Q: What does PBEsol+D3(BJ) give for rubidium potassium calcium hydride (RbKCaH4) (I4mm, tetragonal)?
A: The formation energy is -0.40 eV per atom.

Q: What does PBEsol give for CaGa2P2O7 (R32) (on the lattice of CaGa2As2O7) (remark: without LO-TO splitting)?
A: The highest phonon wavenumber at q = 0 (without LO–TO splitting) is 990 cm-1.

Q: What does HSE06 give for the W-Pt-Cu compound WPtCu (P4/nmm, tetragonal) (under biaxial strain of -1% in the (110) plane)?
A: The average DOS within approximately ±0.2 eV of the Fermi level is 0.331 states/eV per atom, the strain-induced change in total energy is 2.498 meV atom⁻¹ and the avg. in-plane stress (+ = tension) is -2.886 GPa.

Q: What does PBEsol give for In5AlN6 (P-4m2)?
A: The cell volume per atom is 14.5 Å3/atom.

Q: What does HSEsol+SOC give for As1 Ge1 Sb1 Zn1 (Cc, monoclinic)?
A: The calculated band gap Eg is 0.47 eV.

Q: What does PBEsol give for ordered Cd0.5Mg0.5S0.5Se0.5 (Cm, monoclinic)?
A: The frequency of the lowest Γ-point optical mode (negative values denote imaginary frequencies) is 36.80 cm-1, the ε∞ (isotropic average) is 5.511 and the directionally averaged long-wavelength refractive index is 2.348.

Task: estimate the SevenNet-l3i5 (machine-learned potential) result for the Ta-Ni compound TaNi2 (Fd-3m, cubic).
Answer: cell volume per atom 12.9 Å3/atom
Measurements on TaNi2 (I4/mmm) find a volume of 13.11 Å³/atom (diffraction).

Task: estimate the HISS result for the Ni-Au-Al compound Ni4AuAl3 (P4/mmm, tetragonal).
Answer: calculated band gap Eg 0.00 eV

Q: What does PBEsol give for calcium scandium zirconium oxide (CaSc2ZrO6) (R3, rhombohedral)?
A: The hole effective mass mh* harmonically averaged over directions is 2.292 m_e, the G_Hill is 72.55 GPa, the modulus of elasticity (Hill average) is 189.1 GPa, the c11 is 292.3 GPa and the c12 is 145.0 GPa.

Q: What does MACE-MPA-0 (machine-learned potential) give for the V-Pd compound V5Pd (Cmmm, orthorhombic)?
A: The formation energy is -0.09 eV per atom.

Q: What does SevenNet-0 (machine-learned potential) give for barium hafnium tantalum oxide (Ba2HfTaO6) (Fm-3m, cubic)?
A: The polycrystalline longitudinal sound velocity is 5.499 km s⁻¹, the transverse sound velocity vt of the polycrystalline aggregate is 2.966 km s⁻¹ and the elastic-constant Debye temperature TD is 404.1 K.

Q: What does SevenNet-l3i5 (machine-learned potential) give for Hg6 Mg1 Se5 Te2 (R3m, rhombohedral)?
A: The cell volume per atom is 32.2 Å3/atom.